| crystal | space group | system | theory | remark | ω$_{max}$(Γ) [cm-1] | measured |
|---|---|---|---|---|---|---|
| InGa$_{2}$AlN$_{2}$As$_{2}$ | Pm, No. 6 | at 6 GPa | PET-OMat-S (machine-learned potential) | without LO-TO splitting | 590 | - |
| Pd$_{2}$InAl | P4/mmm, No. 123 | - | PBEsol | without LO-TO splitting | 286 | - |
| V$_{2}$Ni | Fmmm, No. 69 | -1% biaxial strain in the (010) plane | r2SCAN | without LO-TO splitting | 303 | - |
| Rb2Ga2SiGe | P-6m2 | +3% biaxial strain in the (0001) plane, other dimensions held | PBEsol | without LO-TO splitting | 300 | - |
| RuCuZn | P4/nmm, No. 129 | on the lattice of RuCuAl | r2SCAN | without LO-TO splitting | 283 | - |
| Al$_{3}$PAsSb | C222$_{1}$, No. 20 | - | PBEsol | without LO-TO splitting | 414 | - |
| CoPt$_{4}$Ni | P4/mmm, No. 123 | +1.5% uniaxial strain along [100] | PBEsol | without LO-TO splitting | 249 | - |
| Sc3PdAg2 | P4/mmm | - | PBEsol | without LO-TO splitting | 233 | - |
| CsI2 | C2/m | +2% biaxial strain in the (100) plane | PBEsol | without LO-TO splitting | 159 | - |
| CoCu | Pm$\bar{3}$m, No. 221 | - | HISS | doubtful; without LO-TO splitting | 228 | - |
| In2Al3As3P2 | Imm2 | at 8 GPa | r2SCAN | without LO-TO splitting | 456 | - |
| PdGaSn | F$\bar{4}$3m, No. 216 | on the lattice of PdAlSn | LDA | without LO-TO splitting | 175 | - |
| Li$_{2}$RuIn | F$\bar{4}$3m, No. 216 | - | LDA | without LO-TO splitting | 407 | - |
| rock-salt ZrC | Fm-3m | - | LDA | without LO-TO splitting | 452 | zone-centre TO phonon = 13 THz (zone-centre optical mode, TO and LO not distinguished) |
| h-BN | P63/mmc | - | rev-vdW-DF2 | without LO-TO splitting | 1339 | highest zone-centre phonon = 1366 cm⁻¹ (hexagonal, AA' stacking, Raman spectroscopy) |
| Rb$_{2}$NaHgF$_{6}$ | Fm$\bar{3}$m, No. 225 | - | r2SCAN | without LO-TO splitting | 457 | - |